First-principles data

## TlHgCl₃ in Pm3̄m
r²SCAN results
mean atomic volume: 29.1 Å³ per atom

## ThCN in C2/m, -1% biaxial strain in the (100) plane
PBEsol results
lowest q = 0 optical phonon frequency ν_opt (minus sign if imaginary): 93.08 cm⁻¹
average ε∞: 7.595
mean long-wavelength refractive index: 2.756

## TiCoZn₂ in P4/mmm
SevenNet-0 (machine-learned potential) results
G_VRH: 46.34 GPa
Young's modulus (Voigt–Reuss–Hill average): 125.4 GPa
single-crystal elastic constant C11: 165.6 GPa
single-crystal elastic constant C12: 127.6 GPa
single-crystal elastic constant C13: 133.5 GPa
single-crystal elastic constant C33: 163.6 GPa

## vacancy-ordered double perovskite cesium tellurium iodide
PBE results
calculated direct band gap: 1.713 eV

## MnCu₃ in Cmmm, -0.75% uniaxial strain along [010]
PBEsol results
remark: not the ground state
mean atomic volume: 11.9 Å³ per atom

## 2H-zinc sulphide
PBE results
remark: without LO-TO splitting
highest Γ-point phonon frequency: 322 cm⁻¹
experiment: ZnS (F-43m): highest zone-centre phonon = 276.9 cm⁻¹ (inelastic neutron scattering at room temperature)

## InAlO₃ in C2/m
PBEsol results
remark: doubtful
hole effective mass (harmonic mean over directions): 0.867 mₑ

## HfTi₃O₈ in Cmmm
GFN1-xTB (tight binding) results
remark: doubtful
effective mass of electrons: 1.40 mₑ

## Al₂NAs in Pmn2₁
LDA results
mean atomic volume: 15.0 Å³ per atom

## Li₆CaCl₈ in Fm3̄m
SevenNet-0 (machine-learned potential) results
polycrystalline P-wave velocity: 4.954 km s⁻¹
shear sound speed (polycrystalline): 2.806 km s⁻¹
θD from the mean sound velocity: 347.2 K

## GaAlPSb in R3m
PBE results
average DOS within approximately ±0.2 eV of the Fermi level: 0.039 states/eV per atom

## GaTiTaO₆ in P4₂nm, at 7.5 GPa
PET-OMAD-S (machine-learned potential) results
mean atomic volume: 10.3 Å³ per atom